DFT results

According to DFT (r2SCAN), I6TiV in R3 has a volume of 37 Å³/atom.
According to DFT (r2SCAN), NaSmTe2 in R-3m has a volume of 33 Å³/atom.
At the r²SCAN+rVV10 level, ordered Mg0.5Zn0.5SiP2 in I-4 shows a volume of 20 Å³/atom.
According to r²SCAN+rVV10, C3Hf4Sn in P63/mmc has a volume of 15 Å³/atom.
According to r²SCAN+rVV10, Ba3Ge16Rh4 in I4/mmm has a volume of 21 Å³/atom. Experimentally, it has a volume of 20.64 Å³/atom (293 K, diffraction).
According to r²SCAN+rVV10, anti-CdCl2-type Cs2O in R-3m has a volume of 32 Å³/atom. When Cs2O (R-3m) is measured, the volume is 33.10 Å³/atom (diffraction).
At the DFT (r2SCAN) level, MoRu3 in P63/mmc shows a volume of 14 Å³/atom.
At the DFT (r2SCAN) level, FeGa4Mn3 in P4/mmm shows a volume of 14 Å³/atom.
At the PBE0 level, B16Ca7O48SnZr8 in R-3 shows a volume of 11 Å³/atom.
According to DFT (r2SCAN), Li3O4Sb in P2/c has a volume of 9 Å³/atom. Experimentally, it has a volume of 9.49 Å³/atom (293 K, diffraction).
At the r²SCAN+rVV10 level, BF4Tl in Pnma shows a volume of 15 Å³/atom. Experimentally, it has a volume of 16.96 Å³/atom (diffraction).
According to r²SCAN+rVV10, Cd3BeS4 in Pmn21 has a volume of 22 Å³/atom.
At the DFT (r2SCAN) level, CoFeZr in Imma shows a volume of 14 Å³/atom.
According to optB86b-vdW, P2Rb2Ti in Ibam has a volume of 31 Å³/atom.
According to DFT (r2SCAN), AgO8TmW2 in P2/c has a volume of 12 Å³/atom.
At the DFT (r2SCAN) level, La9Ni5O19 in P4/mmm shows a volume of 13 Å³/atom.
According to DFT (r2SCAN), Nb5W4 in I4/mmm has a volume of 17 Å³/atom.
At the hybrid DFT (HSE06) level, ordered BeGeAs1.5P0.5 in C2 shows a volume of 19 Å³/atom.
According to DFT (r2SCAN), BGaNa2O4 in I-4 has a volume of 11 Å³/atom.
According to r²SCAN+rVV10, RuCd3Zn4Sn8Sb16 in I-4 has a volume of 32 Å³/atom.
According to DFT (r2SCAN), Hf24InSi15 in Imm2 has a volume of 18 Å³/atom.
At the r²SCAN+U level, Na4NpO5 in I4/m shows a volume of 13 Å³/atom. In experiments on it, the volume is 13.10 Å³/atom (298 K, diffraction).
At the DFT (r2SCAN) level, HgNi3O6 in C2/m shows a volume of 12 Å³/atom.
At the DFT (r2SCAN) level, In2Sc3Te6 in C2/m shows a volume of 32 Å³/atom.
At the DFT (r2SCAN) level, InOTi3 in Pm-3m shows a volume of 15 Å³/atom.
At the DFT (r2SCAN) level, chalcopyrite As2GeMg shows a volume of 25 Å³/atom.
According to DFT (r2SCAN), Ge2Mn6ScSn4 in P6/mmm has a volume of 17 Å³/atom.
According to r²SCAN+U, H4Ni3O5 in C2/m has a volume of 8 Å³/atom.
At the r²SCAN+rVV10 level, 4H-SiC in P63mc shows a volume of 10 Å³/atom. As measured, SiC (R3m) has a volume of 10.35 Å³/atom (diffraction).
According to DFT (r2SCAN), Hf3N2Ta in P21/m has a volume of 15 Å³/atom.
According to r²SCAN+U, O12W2Y5 in C2/m has a volume of 13 Å³/atom.
According to DFT (r2SCAN), KNb4O6 in P4/mmm has a volume of 13 Å³/atom. As measured, it has a volume of 12.86 Å³/atom (diffraction).